| Formula | Space group | Case | Theory | Remark | Result | measured |
|---|---|---|---|---|---|---|
| trigonal strontium iridium rhodium oxide (SrIrRhO<sub>6</sub>) | #163 | - | DFT (r2SCAN) | - | density of states within about 0.4 eV of the Fermi level 0.532 states/eV per atom; spin polarisation near the Fermi level 24.32 %; largest spin moment on one atom 1.001 μB; energy relative to the P312 order -0.044 meV/atom | - |
| Sr2Pt4AgSb3 | P-4m2 | -4.5% uniaxial strain along [001] | hybrid DFT (HSE06) | - | density of states within about 0.2 eV of the Fermi level 0.318 states/eV per atom | - |
| trigonal MgHg<sub>3</sub>Se<sub>3</sub>Te | #156 | +3% biaxial strain in the (11-20) plane | DFT (r2SCAN) | - | lattice constant a 4.479 Å; lattice constant c 14.80 Å; density 6.603 g/cm³; mean distance to the nearest neighbour 2.694 Å; shortest distance from Te to its first shell of neighbours 2.811 Å; longest distance from Te to its first shell of neighbours 2.880 Å | - |
| MgTlAlTe4 | I-4 | - | DFT (r2SCAN) | - | mean electron effective mass 0.35 electron masses | - |
| NbTe | P63/mmc | - | DFT (LDA) | - | volume 20 Å³ per atom | - |
| rock-salt yttrium nitride | - | -1.6% biaxial strain in the (110) plane | hybrid DFT (HSE06) | - | computed smallest direct gap 1.407 eV; energy relative to the unstrained cell 9.603 meV/atom; mean in-plane stress, positive in tension -6.627 GPa | unstrained YN (Fm-3m): smallest direct gap = 1.45 eV (powder, optical absorption edge) |
| hexagonal mercury zinc sulfide (HgZnS<sub>2</sub>) | #186 | on the lattice of HgZnSe2 | PET-OMat-S (machine-learned potential) | - | elastic constant C44 18.91 GPa; Poisson's ratio (Hill average) 0.203; longitudinal speed of sound in a polycrystal 3.221 km/s; transverse speed of sound in a polycrystal 1.966 km/s; elastic Debye temperature 215.2 K | - |
| GaSCl | P21/m | - | HSE06+D3 | - | shortest distance from Ga to another atom 2.119 Å | - |
| orthorhombic barium mercury sulfide (Ba<sub>2</sub>HgS<sub>3</sub>) | #62 | - | DFT (PBEsol) | - | mean electron effective mass 0.28 electron masses | - |
| rhombohedral sodium uranium oxide (NaUO<sub>4</sub>) | #166 | +3.6% biaxial strain in the (0001) plane | DFT (r2SCAN) | doubtful: two programs disagree under PBEsol | energy relative to the unstrained cell 28.02 meV/atom | - |
| Sr2NiCuP2 | P-6m2 | - | PET-OMat-S (machine-learned potential) | - | bulk modulus 69 GPa | - |
| rhombohedral calcium cobalt nickel oxide (CaCoNi<sub>3</sub>O<sub>8</sub>) | #166 | - | rev-vdW-DF2 | - | net magnetic moment 0.1 μB per atom | - |
| rhombohedral iron zinc lead oxide (FeZnPb<sub>2</sub>O<sub>6</sub>) | #146 | - | TASK | - | net magnetic moment 0.4 μB per atom | - |
| orthorhombic intermetallic Ti<sub>2</sub>Ta<sub>2</sub>CoAl<sub>7</sub> | #44 | - | SOGGA | doubtful: it includes the strain energy of another functional's geometry | formation energy -0.3 eV per atom | - |
| hexagonal calcium palladium gallium germanide (Ca<sub>3</sub>PdGa<sub>3</sub>Ge<sub>2</sub>) | #189 | - | DFT (PBEsol) | - | volume 20 Å³ per atom | - |
| monoclinic Sc<sub>4</sub>FeSeS<sub>2</sub> | #10 | - | DFT (r2SCAN) | - | volume 19 Å³ per atom | - |
| antifluorite potassium hexachlororhenate | - | +3% uniaxial strain along [001] | MACE-MPA-0 (machine-learned potential) | not the ground state | volume 30 Å³ per atom | unstrained K2ReCl6 (Fm-3m): volume = 26.64 Å³/atom (diffraction) |
| Ba2HfZrF12 | C222 | - | WC | doubtful: it includes the strain energy of another functional's geometry | formation energy -3.9 eV per atom | - |
| PbSi7C3Ge5 | R3m | - | PET-MAD-S 1.6 (machine-learned potential) | - | elastic constant C44 44.75 GPa; Poisson's ratio (Hill average) 0.267; longitudinal speed of sound in a polycrystal 5.921 km/s; transverse speed of sound in a polycrystal 3.337 km/s; elastic Debye temperature 421.2 K | - |
| monoclinic niobium tungsten sulfide (NbWS<sub>4</sub>) | #8 | - | DFT (LDA) | - | density of states within about 0.2 eV of the Fermi level 0.468 states/eV per atom | - |
| tetragonal Rb<sub>2</sub>CaBr<sub>2</sub>I<sub>2</sub> | #139 | - | PET-MAD-S 1.6 (machine-learned potential) | - | lowest optical phonon at the zone centre (negative if imaginary) 31.69 cm⁻¹ | - |
| monoclinic PbMg<sub>2</sub>SeTe<sub>2</sub> | #8 | on the lattice of PbCd2SeTe2 | WC | - | computed band gap 1.6 eV | - |
| monoclinic yttrium gallium aluminum nitride (Y<sub>4</sub>GaAlN<sub>6</sub>) | #12 | on the lattice of Y4GaScN6 | GW (G0W0@r²SCAN) | - | computed band gap 1.7 eV | - |
| tetragonal cesium thallium chloride (Cs<sub>2</sub>TlCl<sub>5</sub>) | #107 | +1.5% uniaxial strain along [110], other dimensions held | hybrid DFT (HSE06) | - | computed band gap 3.6 eV | - |
| ScTe | P63/mmc | +0.75% biaxial strain in the (10-10) plane | HISS | - | energy relative to the unstrained cell 1.017 meV/atom; mean in-plane stress, positive in tension 0.867 GPa | - |
| hexagonal chromium titanium aluminum carbide (TiCr<sub>2</sub>AlC<sub>2</sub>) | #194 | +1.12% shear strain between [11-20] and [0001] | PET-OMat-S (machine-learned potential) | - | energy relative to the unstrained cell 0.542 meV/atom; shear stress 1.418 GPa | - |
| Pt2Cu7 | P-31m | - | EAM (force field) | - | shear modulus (Hill average) 48.97 GPa; Young's modulus (Hill average) 131.8 GPa; elastic constant C11 237.4 GPa; elastic constant C12 116.3 GPa; elastic constant C13 86.58 GPa; elastic constant C33 235.1 GPa | - |
| rhombohedral Ti<sub>4</sub>C<sub>3</sub>Sn | #166 | - | DFT (PBEsol) | - | density of states within about 0.2 eV of the Fermi level 0.411 states/eV per atom | - |
| rhombohedral osmium thallium iodide (OsTlI<sub>6</sub>) | #166 | - | hybrid DFT (HSE06) | - | largest spin moment on one atom 0.932 μB | - |
| cubic titanium silver fluoride (TiAgF<sub>6</sub>) | #225 | - | DFT (r2SCAN) | - | density 3.348 g/cm³; mean distance to the nearest neighbour 1.912 Å; lattice constant a 8.118 Å; mean distance from the Ti site to its 6 nearest neighbours 1.873 Å | - |
| C6H14N4O6 | P21/c | +1.5% biaxial strain in the (100) plane | r²SCAN+D3(BJ) | doubtful | hole mass (harmonic mean over directions) 5.624 m_e | - |
| FeSi | Pm-3m | - | PET-MAD-S 1.6 (machine-learned potential) | - | volume 10 Å³ per atom | - |